Calculated properties

HSE06 hybrid DFT gives CaMgGe (P4/nmm) a calculated smallest direct gap of 0.555 eV, a G<sub>VRH</sub> of 38.54 GPa, a Hill Young's modulus E<sub>H</sub> of 91.44 GPa, a C11 of 110.9 GPa, a C12 of 6.87 GPa and a C13 of 27.96 GPa.

HSE06 hybrid DFT gives Si<sub>2</sub>CN<sub>4</sub> (Aea2) a calculated smallest direct gap of 5.826 eV.

HSE06+D3(BJ) gives C<sub>2</sub>H<sub>3</sub>CuClN (P2<sub>1</sub>/m) a calculated smallest direct gap of 4.163 eV.

RS-DDH+SOC predicts that K<sub>4</sub>GaI<sub>5</sub> (I4) has a calculated smallest direct gap of 4.866 eV.

MVS gives CdGaSbS (R3m) a calculated smallest direct gap of 1.234 eV.

r2SCAN0 predicts that InAlSb2 (P3m1) (-1.5% biaxial strain in the (0001) plane) has a calculated smallest direct gap of 1.986 eV.

HSE06 hybrid DFT gives YAgSe<sub>2</sub> (P2<sub>1</sub>2<sub>1</sub>2<sub>1</sub>) a calculated smallest direct gap of 2.096 eV.

TASK gives MgZrTiO5 (Cmc21) (at 8 GPa) a calculated smallest direct gap of 4.362 eV.

DD-r2SCANH gives RbKZnSn (P2<sub>1</sub>/m) (under biaxial strain of +3.6% in the (001) plane) (remark: doubtful: the k-points may have missed a band edge, or a crossing of bands) a calculated smallest direct gap of 1.227 eV.

HSE06 hybrid DFT predicts that Hg<sub>2</sub>Cd<sub>2</sub>Se<sub>3</sub>Te (Pm) (under biaxial strain of +1.5% in the (100) plane) has a calculated smallest direct gap of 0.299 eV.

TASK predicts that Rb2MgThSe4 (P2/m) has a calculated smallest direct gap of 3.254 eV.

HSE06 hybrid DFT predicts that Rb2SrCdAs2 (P-4m2) has a calculated smallest direct gap of 1.200 eV.

HISS predicts that InAlO<sub>3</sub> (R32) has a calculated smallest direct gap of 5.664 eV.

HSE06 hybrid DFT gives OsGa3 (P42/mnm) (-2.4% biaxial strain in the (001) plane) a calculated smallest direct gap of 1.494 eV.

r2SCAN meta-GGA predicts that VBiO<sub>5</sub> (C2/c) (under biaxial strain of -0.75% in the (001) plane) has a calculated smallest direct gap of 1.317 eV.

Experiment gives MgTe (F-43m) a band gap of 3.5 eV (quoted in the Experimental column of Table 1). GW (G0W0 from HSE06) gives MgTe (Fm-3m) a calculated smallest direct gap of 3.463 eV.